1. cyclododecasulfur (S), at 1.5 GPa: r2SCAN+D3(BJ) hole effective mass (harmonic mean over directions) 0.964 m_e
2. monoclinic TlInSe (space group C2/m, No. 12), +1.5% biaxial strain in the (001) plane: HSE theoretical bandgap energy 0.0 eV
3. orthorhombic Ba2IrPdIn4 (space group Amm2, No. 38): GGA-PBEsol volume per atom 26 A^3/atom
4. monoclinic C6F4I2 (space group P21/c, No. 14), +1% biaxial strain in the (001) plane: r2SCAN+D3(BJ) hole effective mass (harmonic mean over directions) 1.847 m_e
5. LiAuH2S2 (space group Pm), at 3 GPa: r²SCAN average electron effective mass 0.26 m_e
6. orthorhombic In5AlP3Sb3 (space group Amm2, No. 38): AM05 (remark: doubtful: it includes the strain energy of another functional's geometry) heat of formation 0.1 eV atom⁻¹
7. tetragonal Ti2Co4GaAl (space group I-4m2, No. 119): PET-OMat-S (machine-learned potential) heat of formation -0.5 eV atom⁻¹
8. tetragonal SrMnP (space group P4/nmm, No. 129), at 4.5 GPa: GGA-PBEsol electronic density of states near the Fermi level (within about 0.2 eV) 0.596 states/eV per atom, spin polarization near the Fermi level -31.38 %, largest on-site spin moment 1.553 μ_B, magnetocrystalline anisotropy energy (positive for an easy axis) 0.104 meV atom⁻¹, volumetric magnetocrystalline anisotropy Kmc (positive for easy axis, negative for easy plane) 0.847 MJ/m³, orbital part of the moment on the most strongly magnetic element 0.021 μ_B
9. tetragonal WC (space group P4/nmm, No. 129), +1.5% biaxial strain in the (100) plane: r²SCAN volume per atom 11 A^3/atom [measured: unstrained WC (P-6m2): volume = 10.32 Å³/atom (diffraction)]
10. monoclinic C4H6 (space group C2/m, No. 12): r2SCAN+D3(BJ) unit-cell parameter a 7.321 Å, ρ 1.035 g/cm³, mean nearest-neighbour (NN) spacing 1.115 Å, lattice angle β of the conventional cell 104.3 degrees [measured: a = 7.159, b = 6.455, c = 4.078 Å (5 K, high-resolution neutron powder diffraction, on the paper's own axes)]
11. trigonal Bi4P2Se3 (space group P-3m1, No. 164): TASK average electron effective mass 0.16 m_e
12. hexagonal CsEuTe2 (space group P63/mmc, No. 194), +2.4% uniaxial strain along [0001]: GGA-PBEsol electronic density of states near the Fermi level (within about 0.2 eV) 1.379 states/eV per atom, spin polarization near the Fermi level 81.99 %, largest on-site spin moment 6.353 μ_B, strain energy per atom 1.798 meV atom⁻¹, applied uniaxial stress (σ > 0 for tension) 0.632 GPa